Task: estimate the r²SCAN result for Sr2Al2Se5 [Pbca].
Answer: density 4.29 g/cm³ and cohesive energy 4.26 eV/atom

Q: What does r²SCAN give for Ba3MoS6 [P21/c]?
A: The formation energy is -1.69 eV per atom.

Q: What does r2SCAN+U give for Nb2 O5 V1 [Pca2₁, No. 29]?
A: The largest atomic moment is 2.11 μB and the lead of parallel spins over the best other order is -51 meV per magnetic atom.

Task: estimate the r²SCAN result for N1 V1 [P6₃/mmc, No. 194].
Answer: bulk modulus 219 GPa
In experiments on N1 V1 (Fm-3m), the bulk modulus is 268 GPa (single crystal, film, Voigt-Reuss-Hill average of measured single-crystal elastic constants).

Q: What does r²SCAN give for Ti3SiC [Cmcm]?
A: The magnetic moment is 0.00 μB per atom.

Q: What does r²SCAN give for Co1 Mn3 [Immm, No. 71] (remark: the magnetic order is undecided)?
A: The magnetic moment is 0.00 μB per atom.

Q: What does r²SCAN give for Mo1 Se4 Tl2 [P-62m, No. 189]?
A: The density is 6.79 g/cm³, the energy above competing phases is 239 meV/atom, the cohesive energy is 3.14 eV/atom and the states at Fermi level is 0.56 per eV per atom.

Task: estimate the r²SCAN result for Ge2 Hf1 N5 Sc1 [C2/m, No. 12].
Answer: volume 14.0 Å³ per atom

Task: estimate the r²SCAN result for Ba4 Co1 Fe1 N4 [P2₁/m, No. 11].
Answer: largest atomic moment 1.61 μB and magnetisation 0.00 T

Task: estimate the r2SCAN+rVV10 result for Cl1 O6 Ru1 Y1 [Pc, No. 7].
Answer: formation energy -1.50 eV per atom

Q: What does HSE give for Ca3C3Se [P-6m2]?
A: The computed band gap is 1.93 eV.

Q: What does r²SCAN give for Ti4Cu9Zn3 [Pm-3m]?
A: The formation energy is -0.16 eV per atom.

Q: What does the Wannier-Mott model (on r2SCAN's masses and permittivity) give for Al5 Be4 In4 Li1 N20 Si6 [Pc, No. 7] (remark: by the Wannier-Mott model)?
A: The computed binding energy of the exciton that the optical gap counts is 0.19 eV.

Task: estimate the r2SCAN+rVV10 result for GeSe4 [P-4].
Answer: volume 26.8 Å³ per atom

Task: estimate the r²SCAN result for I4 Si1 [Pbcn, No. 60].
Answer: shear modulus 2 GPa and Young's modulus 4 GPa

Q: What does r²SCAN give for In2 N4 W1 [Pnma, No. 62]?
A: The formation energy is -0.12 eV per atom.